First-principles data

MgCd2S2Se (space group P1) by GLLB-SC -> computed direct band gap 1.137 eV
Ag₂BaSn₂ (space group I4/mmm, #139) by r2SCAN -> mean density of states in a window of roughly ±0.2 eV centred on E_F 0.358 states/eV per atom
RhV (space group Cmmm, #65), +1.5% biaxial strain in the (100) plane by HISS -> average volume per atom 13 Å³ per atom; vs expt.: unstrained RhV (P4/mmm): volume 13.58 Å³/atom (diffraction)
magnesium tin nitride (space group P3m1, #156) by HSE06 -> computed direct band gap 0.740 eV; vs expt.: MgSnN2 (alloy, Fm-3m): band gap 2.3 eV
AgAl₂CuO₄ (space group P6̄m2, #187), -0.5% biaxial strain in the (0001) plane by rMS-RPBEl -> strain energy per atom 0.729 meV atom⁻¹, direction-averaged in-plane stress σ_ip (positive for tension) -1.735 GPa
H₆HfMn (space group R3̄m, #166) by r2SCAN+rVV10 -> magnetization M 0.1 μ_B/atom
AlGaInSc (space group Pmmm, #47) by HSE06 (remark: without LO-TO splitting) -> highest optical phonon frequency at Γ 284 cm^-1
ordered Cd₀.₄Zn₀.₆S₀.₆Te₀.₄ (space group Cm, #8) by PBEsol -> direction-averaged hole mass m_h (harmonic mean) 0.429 m0
PdRh₂Zn₃ (space group P4/mmm, #123), at 12 GPa by r2SCAN (remark: without LO-TO splitting) -> highest optical phonon frequency at Γ 254 cm^-1
InRuZr₂ (space group P4/mmm, #123), on the lattice of Zr2FeIn by HSE06 (remark: doubtful: it relaxed to a cell whose proportions differ from the given one's by over 8%; without LO-TO splitting) -> highest optical phonon frequency at Γ 210 cm^-1
SrLaPS (space group R3m) by RPA@r2SCAN -> enthalpy of formation -2.0 eV per atom
BaGaPdSr (space group R3m, #160) by PBEsol (remark: without LO-TO splitting) -> highest optical phonon frequency at Γ 180 cm^-1
VGa3 (space group I4/mmm) by HSE06 -> computed band gap 0.0 eV
ordered ZnS₀.₄Se₀.₂Te₀.₄ (space group Cm, #8), +2% biaxial strain in the (001) plane, other dimensions held by DD-r2SCANH+SOC -> computed direct band gap 2.106 eV
Cu₂HgSe₃SnTe (space group Cm, #8) by HSE06 -> average volume per atom 26 Å³ per atom
ordered Cs₁.₅Rb₀.₅AuBi (space group Pm, #6) by MACE-MPA-0 (machine-learned potential) (remark: doubtful: it relaxed to a cell whose proportions differ from the given one's by over 8%) -> average volume per atom 45 Å³ per atom
CsI₅STaTl (space group Imm2, #44) by HSE06 -> computed band gap 1.9 eV
scandium aluminate (space group R3c, #161) by PBEsol -> lowest q = 0 optical phonon frequency ν_opt (minus sign if imaginary) 236.0 cm^-1, average ε_∞ 4.229, directionally averaged lattice thermal conductivity κ_L at room temperature 14.28 W/(m K), κ_lat ⊥ c at room temperature 14.36 W/(m K), lattice thermal conductivity κ_L along c at room temperature 14.11 W/(m K), mean κ_lat of the monoisotopic crystal at room temperature 14.28 W/(m K)
AuC₂InTi₄ (space group P6̄m2, #187) by SevenNet-0 (machine-learned potential) -> average volume per atom 15 Å³ per atom
BaCd₂Sb (space group P4mm, #99) by r2SCAN -> average volume per atom 33 Å³ per atom
Ca₂LuS₃ (space group P3̄m1, #164) by LDA -> mean density of states in a window of roughly ±0.2 eV centred on E_F 0.200 states/eV per atom
CSi3 (space group P3m1) by r2SCAN -> average volume per atom 15 Å³ per atom
BiCa₂OSbSr₂ (space group I4mm, #107), -1% uniaxial strain along [001] by PBEsol -> computed band gap 0.7 eV
rock-salt HfN (space group Fm-3m), -1% biaxial strain in the (111) plane by PBEsol -> computed band gap 0.0 eV; vs expt.: unstrained HfN (Fm-3m): band gap 0 eV (a metal, no gap)